Calculated properties

KCu₂TaS₄ (space group Ama2, orthorhombic) by r2SCAN meta-GGA => nearest-neighbour bond length d(Ta–S) 2.28 Å, nearest-neighbour bond length d(Cu–S) 2.31 Å, nearest-neighbour bond length d(K–S) 3.41 Å
Mg₂ZrZn₉ (space group R-3m, rhombohedral) by r2SCAN meta-GGA => nearest-neighbour spacing d(Zn–Zn) 2.53 Å, nearest-neighbour bond length d(Mg–Zn) 2.92 Å, nearest-neighbour bond length d(Zr–Zn) 2.97 Å
cuprous chromite (space group C2/m, monoclinic) by r2SCAN+U => Vzz at the Cu nucleus -7.97 ×10²¹ V/m², ηQ(Cu) 0.00, abs(CQ) for Cu 42.4 MHz, highest-frequency Cu NQR line 21.2 MHz, Vzz at the Cr nucleus 1.48 ×10²¹ V/m², ηQ(Cr) 0.32
Pd₂AuGa₄ (space group C2/m, monoclinic) by r2SCAN meta-GGA => plasma frequency ωp 6.68 eV, root mean square (RMS) electron velocity on the Fermi surface 9.64 ×10⁵ m/s, ρ·λ 11.2 ×10⁻¹⁶ Ω m², ħω_p,min 4.74 eV, maximum Drude plasma frequency 8.17 eV, product of bulk resistivity and mean free path (ρ0λ) along the optimal axis 8.03 ×10⁻¹⁶ Ω m²
Ag₃CrO₄Cl (space group P4/nmm, tetragonal) by r2SCAN shifted to the HSE06 gap => static refractive index n(0) 2.35, ε_inf 5.50, refractive index at 589 nm 2.58, static electronic birefringence 0.007, Δn at 589 nm 0.048, optical absorption edge at 1 μm⁻¹ (direct transitions only) 2.81 eV
KFeRhSe₃ (space group P-1, triclinic) by HSE06 hybrid DFT => calculated bandgap energy 1.30 eV
CoMnSeO₆ (space group C2/c, monoclinic) by r2SCAN+U => electron effective mass 0.97 mₑ
NiSc₂B₄O₁₀ (space group P2₁/c, monoclinic) by HSE06 hybrid DFT => magnitude of the largest Ni magnetic moment within atomic spheres 1.68 μB
HfTi₂N₂ (space group Immm, orthorhombic) by r2SCAN meta-GGA => elastic tensor component C11 420 GPa, elastic tensor component C12 99.1 GPa, elastic tensor component C13 111 GPa, elastic tensor component C22 491 GPa, elastic tensor component C23 122 GPa, elastic tensor component C33 355 GPa
Co2MnFe3(PO4)6 (space group R3) by r2SCAN+U => electron effective mass 22.00 mₑ
Ni2In9 (space group P2/m) by r2SCAN meta-GGA => Vzz at the Ni nucleus -1.08 ×10²¹ V/m², ηQ(Ni) 0.31, abs(CQ) for Ni 4.22 MHz, highest-frequency Ni NQR line 2.14 MHz
Rb₃Pa₂UN₆ (space group C2/m, monoclinic) by r2SCAN meta-GGA => out-of-plane (⊥ ab) electron effective mass m* 1.2 mₑ, electron mass parallel to the a-axis 1.9 mₑ, electron m* (∥ b) 1.9 mₑ
Ta₂VC₂ (space group C2/m, monoclinic) by r2SCAN meta-GGA => elastic tensor component C44 109 GPa, elastic tensor component C55 152 GPa, elastic tensor component C66 134 GPa, elastic tensor component C15 -3.7 GPa, elastic tensor component C25 10.5 GPa, elastic tensor component C35 -9.1 GPa
Ga3Sn5F19 (space group I4cm) by HSE06 hybrid DFT => calculated smallest valence-to-conduction band separation at the same k-point 5.23 eV, calculated band gap with SOC 5.05 eV, calculated smallest same-k valence-to-conduction gap with SOC 5.20 eV
BiSb₃Se₆ (space group P2₁/m, monoclinic) by r2SCAN+rVV10 => elastic tensor component C44 3.2 GPa, elastic tensor component C55 9.1 GPa, elastic tensor component C66 22.1 GPa, elastic tensor component C15 5.9 GPa, elastic tensor component C25 4.1 GPa, elastic tensor component C35 -1.9 GPa
SrIrPtGe₂ (space group P4/nmm, tetragonal) by r2SCAN meta-GGA => average QTAIM charge of Sr 1.42 e, average QTAIM charge of Ir -0.82 e, average QTAIM charge of Pt -1.24 e, average QTAIM charge of Ge 0.32 e
ScZr5Ru6 (space group Cmmm), 99Ru Mössbauer spectrum by r2SCAN meta-GGA => site-averaged isomer shift δIS (rel. to Ru metal) -0.06 mm/s
Ca₃Pt₇Zn₂ (space group R-3m, rhombohedral) by r2SCAN meta-GGA => platinum 5d occupation number per atom 9.2, centre of gravity of the occupied Pt 5d states with respect to the Fermi energy -3.24 eV, zinc 3d occupation number per atom 10, centre of gravity of the occupied Zn 3d states with respect to the Fermi energy -7.42 eV
Ca₂PdAl₃ (space group R-3m, rhombohedral) by r2SCAN meta-GGA => ε″ (interband, 3 eV) 5.4, ε″ (interband, 5 eV) 6.7
YTa₆C₃S₆ (space group C2/m, monoclinic) by r2SCAN meta-GGA => ε″ (interband, 0.5 eV) 25, ε″ (interband, 0.75 eV) 14, ε″ (interband, 1 eV) 10, ε″ (interband, 1.25 eV) 7.1, ε″ (interband, 1.5 eV) 6.5, ε″ (interband, 2 eV) 6.5
Sr₆RhAu₃ (space group P2₁/c, monoclinic) by r2SCAN meta-GGA => average volume of strontium atoms by Bader partitioning 24.2 Å3, average volume of rhodium atoms by Bader partitioning 48.2 Å3, average volume of gold atoms by Bader partitioning 50.0 Å3
FrOH·H₂O (space group Amm2, orthorhombic) by r2SCAN meta-GGA => oxygen 2p occupation number per atom 5.1, occupied O 2p band center relative to the valence band maximum -2.26 eV, hydrogen 1s occupation number per atom 0.4, occupied H 1s band center relative to the valence band maximum -6.19 eV
Cu4CrSe4 (space group I-42m) by r2SCAN meta-GGA => elastic tensor component C11 91.8 GPa, elastic tensor component C12 50.9 GPa, elastic tensor component C13 55.7 GPa, elastic tensor component C33 97.7 GPa, elastic tensor component C44 29.6 GPa, elastic tensor component C66 36.9 GPa
La₃GaSb (space group P2₁/m, monoclinic) by r2SCAN+rVV10 => log-log slope of magnetic moment versus volume 1.60, bulk modulus of elasticity 48.0 GPa
Y₂Zr₄Ga₃C₃ (space group C2/c, monoclinic) by r2SCAN meta-GGA => Vzz at the Y nucleus 4.76 ×10²¹ V/m², ηQ(Y) 0.11
Na₂PdC₂ (space group P-3m1, trigonal) by HSE06 hybrid DFT => calculated bandgap energy 1.50 eV; vs experimental value: smallest direct gap = 2.09 eV (powder, diffuse reflectance)
Ti₂RhIr (space group Fm-3m, cubic) by r2SCAN meta-GGA => average QTAIM charge of Ti 1.51 e, average QTAIM charge of Rh -1.13 e, average QTAIM charge of Ir -1.90 e
AuScS2 (space group C2/c) by r2SCAN meta-GGA => m*_DOS (electrons) 1.0 mₑ, NC (300 K) 2.7e+19 cm^-3, energy distance from the lowest conduction band to the next 0.53 eV, effective mass of a hole (m*h) 0.70 mₑ, m*_DOS,h 1.2 mₑ, VB effective density of states at 300 K 3.4e+19 cm^-3
Ba₂MgZn₅ (space group P1, triclinic) by r2SCAN meta-GGA => elastic tensor component C44 10.8 GPa, elastic tensor component C55 16.9 GPa, elastic tensor component C66 17.1 GPa, elastic tensor component C14 0.2 GPa, elastic tensor component C15 -3.8 GPa, elastic tensor component C16 1.9 GPa
YbMo2Al4 (space group I4/mmm) by r2SCAN meta-GGA => mean atomic volume 17.1 Å³/atom
BiIrF8 (space group P21/m) by r2SCAN+rVV10 => calculated smallest valence-to-conduction band separation at the same k-point 0.55 eV, calculated band gap with SOC 0.65 eV
Sc2TeS (space group P63/mmc) by r2SCAN meta-GGA => Fermi-level density of states g(EF) in the presence of SOC 0.31 per eV per atom